First-principles data

Ba2MnRuO6 (space group R-3m)
functional: DFT (r2SCAN)
formation energy from the elements: -2.33 eV/atom

Ca2MnIrO6 (space group P21/c)
functional: DFT (r2SCAN)
formation energy from the elements: -2.23 eV/atom

Mo3Zn2N (space group P4132)
functional: r2SCAN+rVV10
formation energy from the elements: -0.23 eV/atom

YCu2Ga3 (space group P6/mmm)
functional: r2SCAN+rVV10
formation energy from the elements: -0.44 eV/atom

Mg2Mn2Ta2O9 (space group P-3c1)
functional: DFT (r2SCAN)
formation energy from the elements: -2.80 eV/atom

Ti8C4O3 (space group C2/m)
functional: DFT (r2SCAN)
formation energy from the elements: -1.72 eV/atom

sodium hexahydroxostannate (Na2Sn(OH)6) (space group R-3)
functional: r2SCAN+rVV10
formation energy from the elements: -1.46 eV/atom

Mg8Hg3MoS12 (space group P1)
functional: DFT (r2SCAN)
formation energy from the elements: -1.10 eV/atom

LiMgBN2 (space group I-4m2)
functional: DFT (r2SCAN)
formation energy from the elements: -1.09 eV/atom

SrCa4O5 (space group C2/m)
functional: DFT (r2SCAN)
formation energy from the elements: -3.16 eV/atom

HeBa3In2O6 (space group I4/mmm)
functional: r2SCAN+rVV10
formation energy from the elements: -2.23 eV/atom

Tl2SnSe5 (space group I4/mcm)
functional: r2SCAN+rVV10
formation energy from the elements: -0.34 eV/atom

beta-zirconium monosilicide (space group Cmcm), non-spin-polarized
functional: DFT (r2SCAN)
formation energy from the elements: -0.98 eV/atom
experiment: ZrSi (phase not stated): formation enthalpy = -147.8 kJ/mol

PtAlSi (space group F-43m)
functional: DFT (r2SCAN)
formation energy from the elements: -0.80 eV/atom

CuTaO3 (space group C2/m)
functional: DFT (r2SCAN)
formation energy from the elements: -2.28 eV/atom

U2NiC2 (space group I4/mmm)
functional: DFT (r2SCAN)
formation energy from the elements: -0.28 eV/atom

Sr7Cu16FeO24 (space group C2)
functional: r2SCAN+U
formation energy from the elements: -1.49 eV/atom

CuGeAsTe (space group Pmn21)
functional: DFT (r2SCAN)
formation energy from the elements: -0.09 eV/atom

ReTe2Cl4 (space group I-4)
functional: r2SCAN+rVV10
formation energy from the elements: -0.67 eV/atom

Rh7In (space group Fm-3m)
functional: DFT (r2SCAN)
formation energy from the elements: -0.10 eV/atom

LaIn3S6 (space group P21/m)
functional: r2SCAN+rVV10
formation energy from the elements: -1.20 eV/atom

YAg4Cd8 (space group I4/mmm)
functional: r2SCAN+rVV10
formation energy from the elements: -0.14 eV/atom

Rb3Mg2Br7 (space group I4/mmm)
functional: r2SCAN+rVV10
formation energy from the elements: -1.86 eV/atom

NiCu2Zn5 (space group P4/mmm)
functional: r2SCAN+rVV10
formation energy from the elements: -0.13 eV/atom

strontium cobalt vanadate (SrCo2V2O8) (space group I41/acd)
functional: r2SCAN+U
formation energy from the elements: -2.31 eV/atom

MnTi15S32 (space group Cm)
functional: DFT (r2SCAN)
formation energy from the elements: -1.43 eV/atom

Zr5Al3 (space group I4/mcm)
functional: DFT (r2SCAN)
formation energy from the elements: -0.43 eV/atom
experiment: formation enthalpy = -384 kJ/mol, or -0.4975 eV/atom (Knudsen effusion)

La2Pt6Sn (space group R-3m), non-spin-polarized
functional: DFT (r2SCAN)
formation energy from the elements: -0.93 eV/atom

TaCoSi (space group Pnma)
functional: r2SCAN+rVV10
formation energy from the elements: -0.69 eV/atom

TlAg7Ga8O16 (space group C2/m)
functional: r2SCANh
formation energy from the elements: -1.42 eV/atom

TiRh2Cu (space group Fm-3m)
functional: r2SCAN+rVV10
formation energy from the elements: -0.56 eV/atom

SrPbGeO5 (space group C2/c)
functional: DFT (r2SCAN)
formation energy from the elements: -1.95 eV/atom